DFT results

Calculations on Y3Ir2In3 in P-62m with r²SCAN yield a volume per atom of 22.9 A^3/atom. With r2SCAN+rVV10, we obtain for Li7VAs4 in C2/c a volume per atom of 17.6 A^3/atom. With r²SCAN, we obtain for TiAs in P63/mmc a volume per atom of 17.3 A^3/atom. Calculations on Ba4Te3 in I-43d with r2SCAN+rVV10 yield a volume per atom of 39.5 A^3/atom. Calculations on Ge2S3 in P-31m with HSE06 yield a volume per atom of 28.9 A^3/atom. Calculations on InAsO4 in Pnma with r2SCAN+rVV10 yield a volume per atom of 13.2 A^3/atom. With r²SCAN, we obtain for Ti3O in P312 a volume per atom of 13.5 A^3/atom. In experiments on Ti3O (P-31c), the volume is 13.72 Å³/atom (diffraction). Calculations on Ba4IrO7 in P-1 with r²SCAN yield a volume per atom of 17.9 A^3/atom. With r2SCANh, we obtain for Hf23TiO24N16 in Pmm2 a volume per atom of 13.8 A^3/atom. Calculations on LaBi7Fe6(BO3)14 in R-3 with r2SCAN+U yield a volume per atom of 11.1 A^3/atom. With r²SCAN, we obtain for CaLaInSnO6 in Pc a volume per atom of 13.3 A^3/atom. Calculations on GeV2MoO10 in P21 with r2SCAN+U yield a volume per atom of 14.8 A^3/atom. With r2SCAN+rVV10, we obtain for PbBi8Sc7Te24 in R3m a volume per atom of 32.9 A^3/atom. With r2SCAN+rVV10, we obtain for Ge30Sb7 in P2/m a volume per atom of 24.9 A^3/atom. With r2SCAN-L, we obtain for NaAu2 in Fd-3m a volume per atom of 20.7 A^3/atom. In experiments on it, the volume is 20.16 Å³/atom (diffraction). Calculations on Y3SiTe2 in I4/mmm with r2SCAN+rVV10 yield a volume per atom of 27.9 A^3/atom.